| compound | space group | case | functional | remark | result | experimental value |
|---|---|---|---|---|---|---|
| PbCl2-type barium bromide | - | at 8 GPa | PBEsol | - | lattice constant a 7.167 Å; lattice constant b 4.810 Å; lattice constant c 9.428 Å; density 6.073 g/cm³; mean distance to the nearest neighbour 3.093 Å; shortest distance from Ba to its first shell of neighbours 3.048 Å | BaBr2 (C23, Pnma) at ambient pressure: density = 4.781 g/cm³; BaBr2 (Pnma): a = 8.276, b = 4.956, c = 9.919 Å (diffraction, on the paper's own axes) |
| Na3Bi2PS6 | P-3m1 | - | LDA | doubtful: it includes the strain energy of another functional's geometry | formation energy -0.7 eV per atom | - |
| CrVN2Cl2 | No. 187 | - | rev-vdW-DF2 | not the ground state | calculated band gap 0.0 eV | - |
| SbNi3O6 | No. 146 | - | PBE+U | - | largest spin moment on one atom 1.770 μB | - |
| AgBr | - | sheet | PBE | - | electron affinity 4.5 eV | - |
| In4AlP5 | R3m | - | PET-MAD-S 1.6 (machine-learned potential) | - | elastic constant C44 28.58 GPa | - |
| Fe (iron) | No. 139 | -2.4% biaxial strain in the (110) plane | PBE | - | net magnetic moment 0.0 μB per atom | Fe (bct, I4/mmm): saturation moment per atom = 2.2 μB (40 K, 0.8 nm film on MgO(001), Au capped, polarised neutron reflection) |
| intermetallic FeCoSn2 | No. 191 | - | PBEsol | - | density of states within about 0.4 eV of the Fermi level 0.875 states/eV per atom; spin polarisation near the Fermi level -16.40 %; largest spin moment on one atom 1.800 μB | - |
| tin molybdenum sulfide SnMoS4 | - | isolated sheet | PBEsol | - | density of states within about 0.2 eV of the Fermi level 0.348 states/eV per atom | - |
| Pb8STe7 | No. 47 | - | PET-OMAD-S (machine-learned potential) | - | shear modulus (Hill average) 20.77 GPa; Young's modulus (Hill average) 54.44 GPa | - |
| wolframite nickel tungstate | - | spins ferromagnetic | PBE | - | formation energy -1.6 eV per atom | NiWO4 (P2/c): formation enthalpy = -270.9 kcal/mol (298 K) |
| SnGeSi3 | No. 160 | -1% biaxial strain in the (0001) plane | PBEsol | - | calculated band gap 0.0 eV | - |
| fluorite-type platinum dialuminide | No. 225 | - | LDA | - | volume 17 Å³ per atom | volume = 17.20 Å³/atom (diffraction) |
| OsSb2 | Pnnm | - | PET-MAD-S 1.6 (machine-learned potential) | - | lowest optical phonon at the zone centre (negative if imaginary) 94.58 cm⁻¹ | - |
| TiCo6Ge3Si3 | No. 183 | - | PBE | - | net magnetic moment 0.0 μB per atom | - |
| zinc indium aluminum oxide ZnInAlO4 | No. 74 | - | GLLB-SC | doubtful | hole mass (harmonic mean over directions) 1.689 m_e | - |